DFT results

| compound | space group | case | theory | remark | result | experiment |
|---|---|---|---|---|---|---|
| ScInAlN3 | P3m1 | - | DFT-PBE | - | elastic stiffness c13 87.52 GPa; elastic stiffness c33 416.6 GPa; elastic stiffness c44 101.8 GPa; Voigt-Reuss-Hill Poisson ratio ν_VRH 0.256; polycrystalline longitudinal elastic wave velocity v_l 7.812 km/s; shear sound speed (polycrystalline) 4.475 km/s | - |
| Pt3LiPd | P21/m | - | PET-OMat-S (machine-learned potential) | - | bulk elastic modulus 172 GPa | - |
| Hf2ZrO6 | Immm | - | DFT-PBEsol | doubtful | electron band mass 0.89 m0 | - |
| Cu3Sn | P6_3/mmc | +1.5% axial strain in the [1-100] direction | DFT-r2SCAN | - | cell volume per atom 14.1 Å³/atom | unstrained Cu3Sn (Cmcm): volume = 14.29 Å³/atom (293 K, diffraction) |
| Al2SiO5 | Cmcm | - | DFT-r2SCAN | - | cell volume per atom 9.2 Å³/atom | Al2SiO5 (P-1): volume = 9.19 Å³/atom (diffraction) |
| Sr2Ti2Bi2OF2 | I4/mmm | - | DFT-PBEsol | - | enthalpy of formation -2.21 eV/atom | - |
| AlBN2 | P3m1 | +1% biaxial strain in the (0001) plane | GW (G0W0@PBE) | - | computed minimum direct band gap 6.506 eV | - |
| ordered PbS0.25Se0.75 | P-6m2 | - | DFT-r2SCAN | without LO-TO splitting | highest Γ-point phonon frequency 177 cm-1 | - |
| Hf3Sn3N8 | R3 | - | DFT-PBEsol | doubtful | reciprocal of the direction-averaged inverse hole effective mass 3.279 m0 | - |
| alpha-Si3N4 | - | (0001)-plane biaxial strain: -1.2% | HSE06@PBE | - | computed minimum direct band gap 6.435 eV | unstrained Si3N4 (P31c): optical gap = 5.6 eV (powder, diffuse reflectance edge) |
| Na2MnZnSb2 | P-4m2 | (001)-plane biaxial strain: +2% | DFT-PBE | - | ε_⊥ (normal to the (001) plane) -1.402 % | - |
| TiVCN | P4/mmm | - | PET-MAD-S 1.6 (machine-learned potential) | without LO-TO splitting | highest Γ-point phonon frequency 611 cm-1 | - |
| ordered NiGe0.125Si0.875 | Cm | - | DFT-r2SCAN | - | cell volume per atom 12.1 Å³/atom | - |
| Fe2PCl | - | sheet, on the lattice of Fe2AsCl | DFT-PBE | doubtful | workfunction 5.53 eV | - |
| FeCo3PtNi3 | P4mm | -1% axial strain in the [001] direction | PET-OMat-S (machine-learned potential) | - | cell volume per atom 11.5 Å³/atom | - |
| In3I2Br | P-6m2 | - | DFT (LDA) | - | cell volume per atom 36.0 Å³/atom | - |
| RbScO2 | P6_3/mmc | (0001)-plane biaxial strain: -1.5% | DFT-r2SCAN | - | electron band mass 0.64 m0 | - |
| ordered Si0.5Ge0.5 | P6_3/mmc | - | DFT-PBE | - | cell volume per atom 18.4 Å³/atom | - |
| Al4Sb3Bi | P-4m2 | - | DFT-PBE | - | lowest zone-centre optic mode frequency (negative when imaginary) 43.09 cm-1 | - |
| CuZn2O3 | Imm2 | - | SevenNet-l3i5 (machine-learned potential) | - | cell volume per atom 12.2 Å³/atom | - |
| Cd2Hg2S3Se | P3m1 | - | Stillinger-Weber (force field) | - | bulk elastic modulus 60 GPa | - |
| La2YLuO6 | Pm | - | DFT-r2SCAN | doubtful: it includes the strain energy of another functional's geometry | enthalpy of formation -3.82 eV/atom | - |
| Mo2Ni3Si Laves phase | - | - | DFT-PBE | - | enthalpy of formation -0.34 eV/atom | - |
| Be2SnSiN4 | Aem2 | - | DFT (LDA) | - | mass per unit volume 4.878 g/cm^3; average nearest-neighbor distance 1.766 Å; a-axis lattice constant 5.991 Å; lattice parameter b 5.945 Å; lattice constant c 8.443 Å | - |
| NiBrI | - | two-dimensional crystal | DFT-PBE | - | total magnetic moment per atom 0.67 μB per atom | - |
| BN | P-6m2 | - | GW (G0W0@PBE) | - | computed electronic band gap 5.77 eV | optical gap = 6.04 eV (deep-UV cryogenic micro-photoluminescence of the exciton) |
| Pt2Ni2GeSi3 | Pm | - | PET-OMat-S (machine-learned potential) | - | enthalpy of formation -0.50 eV/atom | - |
| HfTi3O8 | Immm | - | GFN1-xTB (tight binding) | - | computed electronic band gap 1.49 eV | - |
| Ba2SrTi3O9 | P4mm | - | DFT-r2SCAN | - | reciprocal of the direction-averaged inverse hole effective mass 1.251 m0 | - |
| Hf6CoBi2 | P-62m | (0001)-plane biaxial strain: -3% | PET-OMAD-S (machine-learned potential) | - | strain-induced change in total energy 19.03 meV atom⁻¹; mean in-plane stress σ_∥ (positive = tensile) -4.839 GPa | - |
| Sn2PtS5Se | Cm | (100)-plane biaxial strain: +3% | DFT-PBE | - | reciprocal of the direction-averaged inverse hole effective mass 0.492 m0 | - |
| NiAg3 | Pnnm | on the lattice of PdAg3 | DFT-PBE | - | average nearest-neighbor distance 2.792 Å; mean bond length between the Ni site and its 12 nearest neighbours 2.878 Å | - |